Calculated properties

Formula	Symmetry	Case	Method	Theoretical E_gap [eV]	experiment
orthorhombic LaSe2 (lanthanum selenide)	Immm	+0.75% (010) biaxial strain	r²SCAN0+SOC	2.7	LaSe2 (P21/c): band gap 1.06 eV (film, optical transmission)
tetragonal MgY2GeN4	I-42m	-	B3LYP	2.8	-
tetragonal ordered Rb1.5K0.5S	P-4m2	-	PBEsol	2.0	-
high-pressure clinoenstatite (MgSiO3)	C2/c	under an applied pressure of 8 GPa	PBEsol	4.9	MgSiO3 (enstatite, Pbca) at ambient pressure: band gap 8.8 eV (300 K, normal-incidence specular reflectance)
orthorhombic Sr2GeO4	Ama2	-1% (010) biaxial strain	LDA	3.1	-
monoclinic BaBi2S3O3	Cm	-	HSE06	1.2	-
tetragonal In5AlAs6 (indium aluminum arsenide)	P-4m2	-	TPSSh	0.6	-
tetragonal Be2CuInS4 (beryllium copper indium sulfide)	I-42m	at the lattice parameters of Be2CuGaS4	M06-SX	3.4	-
orthorhombic MgGePN	I212121	-	HLE17	1.0	-
monoclinic ordered Zr2Se0.5S0.5	C2/m	-	HSEsol	0.0	-
monoclinic Na2HgSiS3Se	Cm	-	RS-DDH	2.4	-
MgZnHgO3	P2/m	-	CAM-B3LYP+SOC	5.0	-
tetragonal Li4Cu intermetallic	I4/mmm	-	HSE06	0.0	-
hexagonal Lu2Ni2Te (lutetium nickel telluride)	P-6m2	-	HSE06	0.0	-
hexagonal CoNi5 intermetallic	P-62m	at the lattice parameters of CoPd5	r2SCAN	0.0	-
cubic HfRuCoAl intermetallic	F-43m	-	OFR2	0.0	-